DFT results

Co₃Cr (Pmmm, orthorhombic) / MACE-MPA-0 (machine-learned potential) / ΔH_f: 0.1 eV/atom
Pb5Se2Te3 (Immm) / PBEsol / volume: 31 Å3/atom
δ-tungsten monocarbide / RPA@r²SCAN / ΔH_f: -0.2 eV/atom [measured: formation enthalpy = -38.09 kJ/mol (298 K)]
Fe₅GeW₄ (P4/mmm, tetragonal) / PBEsol / volume: 13 Å3/atom
C₉H₃Cl₂NO₂S (C2/c, monoclinic), at 3 GPa / HSE06+D3 / length of lattice vector a: 17.25 Å / cell parameter along the b axis: 5.589 Å / unit-cell parameter c: 18.26 Å / crystallographic density D_x: 2.104 g/cm3 / mean distance to the closest neighbouring atom: 1.314 Å / min. C–1NN distance: 1.072 Å [measured: C9H3Cl2NO2S (C2/c): a = 18.03 Å (single crystal, 120 K, single-crystal X-ray diffraction, on the paper's own axes)]
AuGa₂MnRh₂Ti₂ (P4̄m2, tetragonal) / PBEsol / volume: 14 Å3/atom
Zr8Ru3Zn (P4/mmm) / r2SCAN / single-crystal elastic constant C33: 177.4 GPa / single-crystal elastic constant C44: 65.71 GPa / Voigt-Reuss-Hill Poisson ratio ν_VRH: 0.303 / longitudinal sound speed in the polycrystalline material: 5.199 km/s / v_t (polycrystal): 2.764 km/s / Debye temperature (elastic): 342.1 K
CoGePd₃Si₃ (Pm, monoclinic) / PET-OMat-S (machine-learned potential) / lowest zone-centre optic mode frequency (negative when imaginary): 98.27 cm-1
ordered Hg₀.₂Cd₀.₈S (I4̄, tetragonal) / DSH / theoretical bandgap energy: 1.9 eV
LiZrCoPb (P4/nmm) / PBEsol+DMFT / maximum PM-phase persistent d-shell moment: 0.448 μB / maximum equal-time d-shell moment: 1.449 μB / quasiparticle mass enhancement factor m*/m_b: 1.574
V6ON5 (I4/mmm) / r2SCAN / crystallographic density D_x: 5.414 g/cm3 / mean distance to the closest neighbouring atom: 1.941 Å / length of lattice vector a: 5.588 Å / unit-cell parameter c: 7.693 Å / mean distance between the vanadium site and the 4 closest atoms: 1.958 Å
ordered Hg₀.₇₅Zn₀.₂₅S₀.₅Te₀.₅ (P3m1, trigonal) / PBE0 (remark: doubtful: the run may have ended in a false, metastable or unconverged electronic or spin state) / theoretical bandgap energy: 0.6 eV